{"compound": "trititanium aluminide (Ti3Al)", "space_group": "P63/mmc", "system": "biaxial ε∥ = -1.5%, (0001) plane", "method": "DFT (PBE)", "volume [Å^3/atom]": 16.3, "experiment": "unstrained Ti3Al (P63/mmc): volume 16.72 Å³/atom (300 K, diffraction)"}
{"compound": "ordered Sn0.1Ge0.9", "space_group": "Imm2", "method": "RPBE", "volume [Å^3/atom]": 25.8}
{"compound": "Tm3Mn4Ge4", "space_group": "Immm", "method": "DFT (PBE)", "volume [Å^3/atom]": 17.6}
{"compound": "As2CuNiSr", "space_group": "I-4m2", "system": "biaxial ε∥ = +2.25%, (110) plane", "method": "PET-OMat-S (machine-learned potential)", "volume [Å^3/atom]": 18.8}